DFT results

crystal  symmetry  system  method  remark  result  experimental value
CdNiCl4  #12  -  rVV10  -  compression modulus 29 GPa  -
Al3PN2  #36  -4.5% uniaxial strain parallel to [001]  CHGNet 0.3.0 (machine-learned potential)  -  V/N 13.0 A^3/atom  -
SrScGa8  C2/m  -  PBEsol  -  V/N 19.6 A^3/atom  -
NaLiTe2  #194  P = 1.5 GPa  SevenNet-0+D3(BJ) (machine-learned potential)  doubtful: it relaxed to a cell whose proportions differ from the given one's by over 8%  lowest zone-centre optic mode frequency (negative when imaginary) 17.13 cm-1  -
wurtzite indium(III) phosphide  #186  -  PBE  -  lattice parameter a 4.206 Å; c-axis length 6.901 Å; density 4.578 g/cm^3; average nearest-neighbor distance 2.578 Å  InP (F-43m): density 4.74 g/cm³; InP (P63mc): a = 4.142, c = 6.801 Å (nanostructure, X-ray diffraction)
Nb3ReS4Se4  P3m1  +1% biaxial strain in the (0001) plane  r²SCAN+D3(BJ)  -  D(E) averaged from about 0.4 eV below to about 0.4 eV above EF 0.637 states/eV per atom; strain energy 2.801 meV atom⁻¹; average in-plane stress (tensile positive) 2.278 GPa  -
SnMgSTe  R3m  -  HSE06@PBE  -  calculated band gap 0.47 eV  -
Nb5N6  #193  under biaxial strain of +2% in the (11-20) plane  PBEsol  -  V/N 11.2 A^3/atom  unstrained Nb5N6 (P63/mcm): volume 11.02 Å³/atom (diffraction)
33R-carborundum  -  -  PBEsol  -  formation energy per atom -0.28 eV/atom  SiC (phase not stated): formation enthalpy -65.3 kJ/mol (298 K, marked uncertain)
CaBe2Ge2-type SrPt2As2  -  under biaxial strain of -1.6% in the (100) plane  PBEsol  -  c-axis length 9.812 Å; density 10.76 g/cm^3; average nearest-neighbor distance 2.636 Å; d_min(As–first shell) 2.457 Å; first-shell As bond distance (max.) 2.592 Å; perpendicular strain ε⊥ along the (100) normal 2.156 %  -
barium calcium tantalate  #194  -  AM05  doubtful: it includes the strain energy of another functional's geometry  formation energy per atom -3.16 eV/atom  -
Mg6AuPd  #123  -  WC  doubtful: the k-mesh, or the interpolation on it, may be too coarse  D(E) averaged from about 0.2 eV below to about 0.2 eV above EF 0.290 states/eV per atom  -
hexagonal Ni2In  P63/mmc  at 6 GPa  r²SCAN  -  V/N 13.2 A^3/atom  Ni2In (P63/mmc) at ambient pressure: volume 13.56 Å³/atom (diffraction)
Zr3Ta3Mo2Si4  Amm2  +1.2% shear strain between [100] and [001]  PBEsol  -  D(E) averaged from about 0.4 eV below to about 0.4 eV above EF 0.643 states/eV per atom; strain energy 1.024 meV atom⁻¹; τ 1.675 GPa  -
Rh3Pb2Te2  #166  -  r²SCAN  -  elastic modulus C33 108.2 GPa; elastic modulus C44 42.66 GPa; ν_VRH 0.284; longitudinal acoustic velocity (polycrystalline average) 3.552 km s⁻¹; transverse wave speed cT in a polycrystalline solid 1.951 km s⁻¹; Debye temperature (elastic) 230.8 K  -
stannic oxide  #5  under biaxial strain of +2% in the (001) plane  PBEsol  -  strain energy 1.642 meV atom⁻¹; average in-plane stress (tensile positive) 0.609 GPa  -
MgNb3  #223  -  LDA  -  V/N 17.5 A^3/atom  -
Al4Zr2C5  #166  -  PBEsol  -  D(E) averaged from about 0.4 eV below to about 0.4 eV above EF 0.175 states/eV per atom  -
CaZn2Sb2  #164  P = 4 GPa  SCAN  -  D(E) averaged from about 0.2 eV below to about 0.2 eV above EF 0.031 states/eV per atom  -
ZrW2Mo  P2/m  +3% shear strain between [001] and [010]  PW91  -  calculated band gap 0.00 eV  -
TaNb5N6  P-62m  +0.8% biaxial strain in the (0001) plane  CHGNet 0.3.0 (machine-learned potential)  -  V/N 10.9 A^3/atom  -
Pb3Se2Te  Immm  -  PBE  -  calculated Eg^dir 0.443 eV  -
h-BN  P63/mmc  -1.2% biaxial strain in the (0001) plane  rVV10  -  V/N 8.9 A^3/atom  unstrained BN (P63/mmc): volume 9.04 Å³/atom (diffraction)
YBaCuFeO5  #99  under biaxial strain of -1.5% in the (001) plane  PBE  -  D(E) averaged from about 0.2 eV below to about 0.2 eV above EF 0.194 states/eV per atom; maximum atom-resolved spin moment 3.286 μ_B; strain energy 6.295 meV atom⁻¹  -
MnFe2Ni3P2  #5  -  PBE  -  magnetization M 0.85 μB/atom  -
PbCaRu2O6  I-42m  -  PBEsol  doubtful  formation energy per atom -1.42 eV/atom  -
AuGaTe2  #140  -  revPBE  -  calculated band gap 0.00 eV  -
K4PbP2  #166  -  PET-OMat-S (machine-learned potential)  -  GH 8.25 GPa; polycrystalline Young's modulus (Hill) 20.64 GPa; elastic modulus C11 25.84 GPa; elastic modulus C12 9.11 GPa; elastic modulus C13 6.25 GPa; elastic modulus C33 29.45 GPa  -
WSTe  #187  under biaxial strain of -1.2% in the (0001) plane  PET-MAD-S 1.6+D3(BJ) (machine-learned potential)  -  V/N 20.8 A^3/atom  -
PtIrCu2  #160  -  optB88-vdW  -  D(E) averaged from about 0.2 eV below to about 0.2 eV above EF 0.990 states/eV per atom; ⟨vF⟩ 3.363 10⁵ m/s  -
TiSnPt2S8  #12  under biaxial strain of +2.4% in the (001) plane  GFN1-xTB (tight binding)  doubtful: it relaxed to a cell whose proportions differ from the given one's by over 8%  directional harmonic mean hole mass ⟨1/mh*⟩⁻¹ 0.817 m_0; strain energy 4.505 meV atom⁻¹; average in-plane stress (tensile positive) 1.553 GPa  -
ZnSn3O4  #99  P = 3 GPa  r²SCAN  -  calculated Eg^dir 1.390 eV  -